{"compound": "cubic GaAl3As4", "space_group": "P-43m, cubic", "system": "(001) plane strained biaxially by +1.5%", "method": "PET-OMat-S+D3(BJ) (machine-learned potential)", "atomic volume [Å^3/atom]": 23.2}
{"compound": "trigonal Pb2ZnI6", "space_group": "P-31m, trigonal", "method": "rev-vdW-DF2", "atomic volume [Å^3/atom]": 41.4}
{"compound": "HfAg5", "space_group": "P-62m", "method": "SOGGA11", "atomic volume [Å^3/atom]": 18.8}
{"compound": "monoclinic ZnCdSSe", "space_group": "Cm, monoclinic", "method": "Stillinger-Weber (force field)", "atomic volume [Å^3/atom]": 23.8}
{"compound": "tetragonal K2MnCl4Br2", "space_group": "I4/mmm, tetragonal", "method": "PBEsol", "atomic volume [Å^3/atom]": 26.1}
{"compound": "trigonal InGa2AlSb4", "space_group": "P3m1, trigonal", "method": "r²SCAN+D3(BJ)", "atomic volume [Å^3/atom]": 30.1}
{"compound": "rhombohedral SnS2", "space_group": "R-3m, rhombohedral", "system": "(0001) plane strained biaxially by +0.8%", "method": "r²SCAN+D3(BJ)", "atomic volume [Å^3/atom]": 23.2}
{"compound": "orthorhombic MgHfZnGa", "space_group": "Pmmm, orthorhombic", "system": "(010) plane strained biaxially by +0.75%", "method": "HSE06", "atomic volume [Å^3/atom]": 17.8}
{"compound": "GaB4P4Sb", "space_group": "I-4", "method": "MS-B86bl", "atomic volume [Å^3/atom]": 14.4}
{"compound": "rhombohedral MgSn2", "space_group": "R32, rhombohedral", "method": "r2SCAN", "atomic volume [Å^3/atom]": 24.9}
{"compound": "LaRh2Zn3", "space_group": "P6/mmm", "method": "r²SCAN+SOC", "atomic volume [Å^3/atom]": 17.5}
{"compound": "tetragonal CsPb2F5", "space_group": "I4/mmm, tetragonal", "system": "-0.8% uniaxial deformation along [100]", "method": "r2SCAN", "atomic volume [Å^3/atom]": 19.3}
{"compound": "CeMnSi", "space_group": "P4/nmm", "method": "HSE06", "atomic volume [Å^3/atom]": 18.1}
{"compound": "WAl2", "space_group": "Cmcm", "method": "optB86b-vdW", "atomic volume [Å^3/atom]": 15.1}
{"compound": "orthorhombic SiTeS", "space_group": "I2_12_12_1, orthorhombic", "method": "PBEsol", "atomic volume [Å^3/atom]": 27.3}
{"compound": "hexagonal TiSe", "space_group": "P6_3/mmc, hexagonal", "method": "TM", "atomic volume [Å^3/atom]": 16.7, "expt.": "volume = 17.06 Å³/atom (diffraction)"}
{"compound": "NaAuICl", "space_group": "R3m", "method": "r2SCAN", "atomic volume [Å^3/atom]": 34.1}
{"compound": "trigonal Mo3SSe5", "space_group": "P3m1, trigonal", "method": "r²SCAN+rVV10", "atomic volume [Å^3/atom]": 20.1}
{"compound": "tetragonal CdIn2SiN4", "space_group": "I-42m, tetragonal", "method": "r2SCAN", "atomic volume [Å^3/atom]": 13.6}
{"compound": "tetragonal SrZn2SnGe", "space_group": "I4mm, tetragonal", "method": "PBEsol", "atomic volume [Å^3/atom]": 22.0}
{"compound": "cubic C", "space_group": "Fd-3m, cubic", "system": "-0.5% uniaxial deformation along [110]", "method": "GFN1-xTB (tight binding)", "atomic volume [Å^3/atom]": 5.5, "expt.": "unstrained C (Fd-3m): volume = 5.67 Å³/atom (313 K, diffraction)"}
{"compound": "trigonal TiWSi2C4", "space_group": "P3m1, trigonal", "method": "SG4", "atomic volume [Å^3/atom]": 11.4}
{"compound": "cubic Au2S", "space_group": "Pn-3m, cubic", "system": "-0.8% uniaxial deformation along [111]", "method": "PBEsol", "atomic volume [Å^3/atom]": 24.0, "expt.": "unstrained Au2S (Pn-3m): volume = 21.09 Å³/atom (diffraction)"}
{"compound": "InHF2", "space_group": "C2/m", "method": "r2SCAN", "atomic volume [Å^3/atom]": 18.8}